We ran PBE on W3TaS8 in P-6m2 (remark: doubtful: it includes the strain energy of another functional's geometry) and found that its ΔHf is -0.91 eV atom⁻¹.
When Cu2SiO4 in I-42m is calculated with SevenNet-l3i5 (machine-learned potential) (remark: not the ground state), the ΔHf is -1.39 eV atom⁻¹.
We ran SevenNet-0 (machine-learned potential) on ordered In0.25Ga0.75As0.5Sb0.5 in Cmm2 and found that its ΔHf is -0.20 eV atom⁻¹.
When Ti2RuNiSi2 in R-3m is calculated with PET-OMat-S (machine-learned potential), the ΔHf is -0.37 eV atom⁻¹.
When ordered ZrS0.5SeTe0.5 in P3m1 is calculated with r2SCAN+D3(BJ), the ΔHf is -1.36 eV atom⁻¹.
We ran PBEsol on ordered Cs0.5Rb0.5AuO2 in Amm2 (remark: doubtful) and found that its ΔHf is -0.87 eV atom⁻¹.
When MnFe2Co3 in Pmmm is calculated with PBEsol (remark: doubtful), the ΔHf is 0.04 eV atom⁻¹.
We ran PBE on HoFe4Si2 in Pmn21 and found that its ΔHf is -0.47 eV atom⁻¹.
We ran RPBE on CdCuO2 in P4/mmm and found that its ΔHf is -0.57 eV atom⁻¹.
When BiNbC2 in P3m1 is calculated with LDA (remark: doubtful: it includes the strain energy of another functional's geometry), the ΔHf is 0.81 eV atom⁻¹.
When HfTiVN3 in I4mm is calculated with MACE-MPA-0 (machine-learned potential), the ΔHf is -1.55 eV atom⁻¹.
When RbBr in P63/mmc is calculated with PBEsol, the ΔHf is -1.81 eV atom⁻¹. In experiments on RbBr (Fm-3m), the formation enthalpy is -389.2 kJ/mol (298 K, thermochemical table).
When Ga4P3F3 in C2 is calculated with PBEsol+D3(BJ) (remark: doubtful: it includes the strain energy of another functional's geometry), the ΔHf is -0.99 eV atom⁻¹.
We ran RPBE on ordered Na1.5Li1.5P in P3m1 and found that its ΔHf is -0.45 eV atom⁻¹.
We ran PET-OMAD-S (machine-learned potential) on WTiSSe3 in P3m1 (remark: doubtful: it includes the strain energy of another functional's geometry) and found that its ΔHf is -0.86 eV atom⁻¹.
When ordered Ga0.5Al0.5N in Cm is calculated with r2SCAN+D3(BJ), the ΔHf is -1.23 eV atom⁻¹.